{"formula": "tetragonal BiMg2SbN4", "sg": "I-4m2", "xc": "DFT-PBEsol", "mean atomic volume [A^3/atom]": 12}
{"formula": "tetragonal TiBaO2S", "sg": "P4/mmm", "xc": "PBE+U", "lowest Γ-point phonon frequency excluding acoustic modes (imaginary reported as negative) [1/cm]": -335.5}
{"formula": "tetragonal Al2LuLaO6", "sg": "I-42m", "xc": "PBEsol0", "theoretical smallest direct gap [eV]": 6.031}
{"formula": "cubic ZnMgO2", "sg": "Fd-3m", "xc": "DFT-PBEsol", "enthalpy of formation [eV per atom]": -2.1}
{"formula": "orthorhombic Nb4TiN5", "sg": "Immm", "xc": "DFT-PBEsol", "mean atomic volume [A^3/atom]": 10}
{"formula": "tetragonal SnSiO4", "sg": "I-4", "xc": "PBE0@PBE", "theoretical smallest direct gap [eV]": 5.945}
{"formula": "rhombohedral Sn3HfS8", "sg": "R-3m", "case": "+0.5% biaxial strain in the (0001) plane", "xc": "DFT-r2SCAN", "hole effective mass (harmonic mean over directions) [m_0]": 0.948}
{"formula": "Si3GeN4SeO", "sg": "P1", "case": "P1 order with 38% unlike pairs", "xc": "DFT-HSE06", "remark": "doubtful: it includes the strain energy of another functional's geometry", "energy relative to the P1 ordering with 46% unlike pairs [meV atom⁻¹]": 5.812}
{"formula": "cubic SrSnO3", "sg": "Pm-3m", "xc": "DFT-PBE", "remark": "doubtful", "hole effective mass (harmonic mean over directions) [m_0]": 1.008}
{"formula": "rhombohedral Cd2AsCl", "sg": "R3m", "xc": "DFT-PBEsol", "cell parameter a [Å]": 4.416, "c-axis length [Å]": 20.46, "ρ [g/cm³]": 4.834, "mean nearest-neighbour (NN) spacing [Å]": 2.601, "shortest Cl–neighbor distance in the first coordination shell [Å]": 2.771, "longest Cl bond length in the first coordination shell [Å]": 2.968}
{"formula": "tetragonal CuCl2", "sg": "P4/mmm", "xc": "SevenNet-0 (machine-learned potential)", "remark": "doubtful: it includes the strain energy of another functional's geometry", "total energy with respect to the P21/c structure [meV atom⁻¹]": 108.5}
{"formula": "rhombohedral Al2Ga2BP5", "sg": "R3m", "xc": "DFT-PBE", "hole effective mass (harmonic mean over directions) [m_0]": 0.279}
{"formula": "orthorhombic VSi", "sg": "Amm2", "case": "+1% uniaxial strain along [001]", "xc": "DFT-PBE", "longest Si bond length in the first coordination shell [Å]": 2.968}
{"formula": "W2GeSi3", "sg": "Amm2", "case": "-1.5% biaxial strain in the (001) plane", "xc": "DFT (LDA)", "average DOS within approximately ±0.2 eV of the Fermi level [states/eV per atom]": 0.133}
{"formula": "tetragonal LaOCl", "sg": "P4/nmm", "xc": "DFT-PBEsol", "remark": "without LO-TO splitting", "maximum zone-center phonon frequency (no LO-TO splitting) [1/cm]": 460}
{"formula": "CrF2", "sg": "P21/c", "experiment": "volume = 12.96 Å³/atom (diffraction)", "xc": "SevenNet-0+D3(BJ) (machine-learned potential)", "remark": "doubtful: it relaxed to a cell whose proportions differ from the given one's by over 8%", "mean atomic volume [A^3/atom]": 13}
{"formula": "orthorhombic SnCuAg2", "sg": "Pmn2_1", "case": "-1.2% biaxial strain in the (001) plane", "xc": "DFT-PBE", "theoretical band gap E_g [eV]": 0.0}
{"formula": "In2GaSb3", "sg": "Imm2", "case": "+2.4% uniaxial strain along [100]", "xc": "PET-OMat-S (machine-learned potential)", "remark": "without LO-TO splitting", "maximum zone-center phonon frequency (no LO-TO splitting) [1/cm]": 190}
{"formula": "cubic Ni6PtFe", "sg": "Fm-3m", "case": "-3% uniaxial strain along [111]", "xc": "DFT-PBEsol", "mean atomic volume [A^3/atom]": 11}
{"formula": "monoclinic Ru3Ta3P2", "sg": "Pm", "xc": "DFT (LDA)", "theoretical band gap E_g [eV]": 0.0}
{"formula": "orthorhombic Ti2SrBaO6", "sg": "Amm2", "xc": "PW91", "remark": "doubtful", "hole effective mass (harmonic mean over directions) [m_0]": 1.171}
{"formula": "Al2PAs", "sg": "P3m1", "case": "+1% uniaxial strain along [0001]", "xc": "DFT (LDA)", "static k value": 11}
{"formula": "YTaIBr7", "sg": "P1", "xc": "optB88-vdW", "remark": "doubtful", "hole effective mass (harmonic mean over directions) [m_0]": 1.297}
{"formula": "cubic WTi3C4", "sg": "Pm-3m", "xc": "MACE-MPA-0 (machine-learned potential)", "mean atomic volume [A^3/atom]": 10}